{"compound": "NiSi", "space_group": "Pmmn", "system": "+3.38% shear strain between [001] and [010]", "method": "rev-vdW-DF2", "density of states within about 0.2 eV of the Fermi level [states/eV per atom]": 0.292, "mean Fermi velocity [10⁵ m/s]": 5.742, "energy relative to the unstrained cell [meV/atom]": 4.820, "shear stress [GPa]": 3.903}
{"compound": "Ru2RhAl3", "space_group": "P4/mmm", "method": "LDA", "density of states within about 0.2 eV of the Fermi level [states/eV per atom]": 0.611}
{"compound": "L21 Co2FeAl", "method": "MVS", "density of states within about 0.2 eV of the Fermi level [states/eV per atom]": 0.519, "mean Fermi velocity [10⁵ m/s]": 4.297, "spin polarisation near the Fermi level [%]": -35.65, "largest spin moment on one atom [μB]": 2.988, "observed": "CoFe0.5Al0.5 (Pm-3m): ordered moment = 2.68 μB (film, 10 nm, for Fe, 300 K, XMCD sum rules)"}
{"compound": "Lu2Mn3NiGe4", "space_group": "C222", "method": "v2-sregTM", "density of states within about 0.2 eV of the Fermi level [states/eV per atom]": 0.518, "spin polarisation near the Fermi level [%]": 1.81, "largest spin moment on one atom [μB]": 2.327}
{"compound": "Zr2LiS4", "space_group": "P2/m", "system": "lattice parameters set to Zr2InS4 values", "method": "r2SCAN", "density of states within about 0.2 eV of the Fermi level [states/eV per atom]": 0.363}
{"compound": "BaZn2Sb", "space_group": "P4mm", "method": "r2SCAN", "density of states within about 0.2 eV of the Fermi level [states/eV per atom]": 0.513, "mean Fermi velocity [10⁵ m/s]": 4.076, "Drude plasma energy (mean over directions) [eV]": 3.090, "Drude plasma energy (in the basal plane) [eV]": 3.160, "Drude plasma energy (along c) [eV]": 2.946, "resistivity times mean free path, ρλ (mean over directions) [10⁻¹⁶ Ω m²]": 24.63}
{"compound": "TiIr", "space_group": "Pm-3m", "method": "HISS", "density of states within about 0.2 eV of the Fermi level [states/eV per atom]": 1.450, "energy relative to the Cmmm structure [meV/atom]": 268.7}
{"compound": "Ti6O", "space_group": "Cmmm", "method": "HSE06", "density of states within about 0.2 eV of the Fermi level [states/eV per atom]": 0.483}
{"compound": "Co3Si", "space_group": "P63/mmc", "method": "r2SCAN", "density of states within about 0.2 eV of the Fermi level [states/eV per atom]": 0.906}
{"compound": "AlGa2Ge", "space_group": "P4/mmm", "method": "PBEsol", "density of states within about 0.2 eV of the Fermi level [states/eV per atom]": 0.383, "Drude plasma energy (mean over directions) [eV]": 11.12, "Drude plasma energy (in the basal plane) [eV]": 10.95, "Drude plasma energy (along c) [eV]": 11.45, "resistivity times mean free path, ρλ (mean over directions) [10⁻¹⁶ Ω m²]": 6.123, "resistivity times mean free path, ρλ (in the basal plane) [10⁻¹⁶ Ω m²]": 6.305}
{"compound": "Zr5Ta", "space_group": "P-62m", "system": "lattice parameters set to Ti5Ta values", "method": "optB88-vdW", "remark": "doubtful", "density of states within about 0.2 eV of the Fermi level [states/eV per atom]": 1.234}
{"compound": "hexagonal CoNiP", "method": "AM05", "density of states within about 0.2 eV of the Fermi level [states/eV per atom]": 0.685}
{"compound": "InYSn2", "space_group": "P4/mmm", "method": "HSE06", "density of states within about 0.2 eV of the Fermi level [states/eV per atom]": 0.463, "shear modulus (Hill average) [GPa]": 22.84, "Young's modulus (Hill average) [GPa]": 60.95, "elastic constant C11 [GPa]": 83.51, "elastic constant C12 [GPa]": 45.68, "elastic constant C13 [GPa]": 51.90}
{"compound": "Ta4NbW", "space_group": "C2/m", "system": "+1.6% isotropic strain within the (010) plane", "method": "r2SCAN", "density of states within about 0.2 eV of the Fermi level [states/eV per atom]": 1.132, "energy relative to the unstrained cell [meV/atom]": 8.563, "mean in-plane stress, positive in tension [GPa]": 4.468}
{"compound": "TiPtNi2", "space_group": "P4/mmm", "method": "HSE06", "density of states within about 0.2 eV of the Fermi level [states/eV per atom]": 0.191, "mean Fermi velocity [10⁵ m/s]": 3.744, "shear modulus (Hill average) [GPa]": 113.8, "Young's modulus (Hill average) [GPa]": 292.9, "elastic constant C11 [GPa]": 343.0, "elastic constant C12 [GPa]": 181.9}
{"compound": "MoNb2N3", "space_group": "Cm", "method": "AM05", "density of states within about 0.2 eV of the Fermi level [states/eV per atom]": 0.351}